Simulation summary

PtSeBr₂ (P-1, triclinic) by r2SCAN+rVV10 → atomic volume 25.6 A^3/atom
TaTe₂ (Fmm2, orthorhombic) by r2SCAN+rVV10 → atomic volume 28.0 A^3/atom; vs measured: TaTe2 (C2/m): volume 26.32 Å³/atom (diffraction)
Li₃CrO₄Cl (P4/nmm, tetragonal) by r2SCAN → atomic volume 12.0 A^3/atom
Ti₄CuO₂ (Cmcm, orthorhombic) by r2SCAN → atomic volume 12.0 A^3/atom
Nb₂Mn₃Pd (Ama2, orthorhombic) by r2SCAN → atomic volume 15.3 A^3/atom
Y₆OsBr₁₀ (P-1, triclinic) by r2SCAN+rVV10 → atomic volume 31.0 A^3/atom
NiPt₆Ge (Fmmm, orthorhombic) by r2SCAN → atomic volume 14.7 A^3/atom
AgAu₃Al₂ (C2/m, monoclinic) by r2SCAN → atomic volume 17.1 A^3/atom
Ba2Au4InGa3 (P-4m2) by r2SCAN → atomic volume 23.7 A^3/atom
PdAuGe₂ (P2₁/m, monoclinic) by r2SCAN → atomic volume 17.5 A^3/atom
Li₃TlCl₆ (R3, rhombohedral) by r2SCAN → atomic volume 21.2 A^3/atom
Mn₂V₄O₉ (C2/c, monoclinic) by r2SCAN+U → atomic volume 10.3 A^3/atom
FeNi₁₄Ge (Amm2, orthorhombic) by r2SCAN → atomic volume 10.8 A^3/atom
Y2MgIn (Fm-3m) by r2SCAN → atomic volume 26.6 A^3/atom
CaRhPtGe₂ (I-4m2, tetragonal) by r2SCAN → atomic volume 18.1 A^3/atom
FrY₂CuS₄ (Cmcm, orthorhombic) by r2SCAN → atomic volume 24.8 A^3/atom
Rb₂Mn₃O₄ (C2/c, monoclinic) by r2SCAN+U → atomic volume 16.5 A^3/atom
Na2CeMgS4 (P2/m) by r2SCAN → atomic volume 21.8 A^3/atom
MnCo₃Al₂ (P-3m1, trigonal) by r2SCAN → atomic volume 11.4 A^3/atom
C₂₈H₁₈N₆ (P-1, triclinic) by r2SCAN+rVV10 → atomic volume 9.4 A^3/atom; vs measured: volume 10.11 Å³/atom (273 K, diffraction)
Ti₃Nb₂Si₄ (P2₁/c, monoclinic) by r2SCAN → atomic volume 15.1 A^3/atom
CsVSe3 (C2221) by r2SCAN+rVV10 → atomic volume 27.9 A^3/atom
Lu₃SCl₇ (P3m1, trigonal) by r2SCAN+rVV10 → atomic volume 27.2 A^3/atom
ScMn6Si6 (P6/mmm) by r2SCAN → atomic volume 13.0 A^3/atom
Ba3MnPu2O9 (P-3m1) by r2SCAN+U → atomic volume 15.5 A^3/atom
RbTl₂MgF₅ (Immm, orthorhombic) by r2SCAN → atomic volume 17.9 A^3/atom
Cu₂GaTeSe₂ (Cc, monoclinic) by r2SCAN → atomic volume 22.9 A^3/atom
Cs₃NaTh₂Te₆ (C2/m, monoclinic) by r2SCAN+rVV10 → atomic volume 41.8 A^3/atom
Mn3(PO4)2 (P21/c) by r2SCAN+U → atomic volume 12.3 A^3/atom; vs measured: volume 12.00 Å³/atom (diffraction)
Ti₂CoZn (P4/mmm, tetragonal) by r2SCAN → atomic volume 14.4 A^3/atom
NiAmAtO₆ (P312, trigonal) by r2SCAN+U → atomic volume 13.0 A^3/atom
RbTiSe3 (P-1) by r2SCAN+rVV10 → atomic volume 29.1 A^3/atom